Calculated properties

compound & symmetry & expt. & functional & result \\
\hline
Dy2TiO5 & Pnma & - & r2SCAN meta-GGA & average net Bader charge per Dy atom 2.22 e; average net Bader charge per Ti atom 2.28 e; average net Bader charge per O atom -1.34 e \\
Nb6NiRh & Pm-3 & - & r2SCAN meta-GGA & σ_abs/V for a small spherical nanoparticle in water at λ = 400–700 nm 8.8 μm²/μm³; σ_abs/V for a small spherical nanoparticle in water at λ = 700–1350 nm 2.6 μm²/μm³ \\
Bi2InBa & C2/c & - & r2SCAN+rVV10 & Bi 6s-band center vs. E_F (occupied states) -10.94 eV; occupation n_6p per Bi atom 3.7; Bi 6p-band center vs. E_F (occupied states) -2.51 eV \\
Hg2SiSe4 & I-4 & - & r2SCAN+rVV10 & average net Bader charge per Hg atom 0.42 e; average net Bader charge per Si atom 2.17 e; average net Bader charge per Se atom -0.75 e \\
AgIrLa2Ge4 & Amm2 & - & r2SCAN meta-GGA & imaginary part of the interband dielectric function at 0.5 eV 54; imaginary part of the interband dielectric function at 0.75 eV 52; imaginary part of the interband dielectric function at 1 eV 33; imaginary part of the interband dielectric function at 1.25 eV 24; imaginary part of the interband dielectric function at 1.5 eV 21; imaginary part of the interband dielectric function at 2 eV 16 \\
Zn2Cu3Y2 & C2/m & - & r2SCAN meta-GGA & mean Bader basin volume V_Bader of Y 16.1 Å^3; mean Bader basin volume V_Bader of Cu 17.6 Å^3; mean Bader basin volume V_Bader of Zn 19.0 Å^3 \\
In9Pd4Ca11 & Cmmm & - & r2SCAN meta-GGA & average volume per atom 26 A^3/atom \\
Co2As & Fm-3m & Co2As (P-62m): volume = 12.40 Å³/atom (diffraction) & r2SCAN meta-GGA & average volume per atom 13 A^3/atom \\
Ba3Rh4In4 & I-43m & - & r2SCAN meta-GGA & Fermi-level density of states 0.80 per eV per atom \\
Pb3Li2Se4 & C2/m & - & r2SCAN + spin-orbit coupling & spin-splitting energy ΔE (VB) 0.00 meV; α (VB spin splitting) 0.00 eV Å; spin splitting of the conduction band 0.00 meV; spin-splitting parameter α of the conduction band 0.00 eV Å \\
Sr3Pd3Sn & Cmcm & - & r2SCAN meta-GGA & formation energy -0.7 eV per atom \\
NbTaC & Pnma & - & r2SCAN meta-GGA & average net Bader charge per Ta atom 0.91 e; average net Bader charge per Nb atom 1.08 e; average net Bader charge per C atom -1.99 e \\